Simulation summary

With r2SCAN+D3(BJ), we obtain for InS (indium monosulfide) (P63/mmc) an average volume per atom of 26 Å³ per atom. As measured, InS (Pnnm) has a volume of 23.29 Å³/atom (diffraction).
With MACE-MPA-0 (machine-learned potential), we obtain for NbMoGa6 (P4/mmm) an average volume per atom of 15 Å³ per atom.
With r2SCAN+D3(BJ), we obtain for C4H4GaI3N2 (P-1) (-0.8% biaxial strain parallel to (001)) an average volume per atom of 19 Å³ per atom. Experiment gives unstrained C4H4GaI3N2 (P-1) a volume of 19.56 Å³/atom (123 K, diffraction).
With DFT-r2SCAN, we obtain for BeHgZn2Se4 (R3m) (uniaxial strain ε = +1% along [0001]) an average volume per atom of 23 Å³ per atom.